First-principles data

crystal  space group  system  theory  remark  result  observed
CdCl2  -  sheet, two layers, parallel, Cl over Cd  PBE+D3(BJ)  -  calculated bandgap energy 3.77 eV  -
In4AlGaN6  Pm  superlattice with a 1 + 1 repeat  PBE+D3  doubtful: the gap is so narrow that the bands may be inverted  effective mass of electrons 0.04 m0  -
MoTe2 (molybdenum ditelluride)  -  ultrathin sheet, bilayer, one layer rotated by 180°, Te directly above Te  LDA  -  VBM depth below vacuum 5.10 eV  -
AgInTe2 (silver indium telluride)  I-42d  -  PBE  -  volume per atom 36.0 Å3/atom  volume = 33.02 Å³/atom (diffraction)
TiSe2 (titanium diselenide)  -  ultrathin sheet, parallel-stacked bilayer with Se directly above non-interfacial Se  r2SCAN  -  density of states N(E) averaged over approximately EF ± 0.2 eV 0.238 states/eV per atom  -
GeC (germanium carbide)  -  ultrathin sheet, bilayer, parallel stacking, C over C  rev-vdW-DF2  -  adhesion energy between the two layers 0.173 J/m²  -
YAgSn  P6_3mc  -  PBE  -  volume per atom 24.1 Å3/atom  -
ZrSSe  -  sheet  HSE06@PBE  -  calculated bandgap energy 1.52 eV  -
Y2Fe2CuNi6Pt  P-6m2  superlattice with a 2 + 2 repeat  PBEsol  -  magnetization M 0.59 μ_B/atom  -
NiClBr  -  ultrathin sheet  PBE+D3(BJ)  -  magnetization M 0.67 μ_B/atom  -
BaSrZr2O6  Pmma  2 + 2 superlattice  LAK  doubtful  mh* (harmonic average over directions) 1.311 m0  -
Al3Sn  I4/mmm  -  PBE  doubtful: it includes the strain energy of another functional's geometry  formation energy from the elements 0.17 eV atom⁻¹  -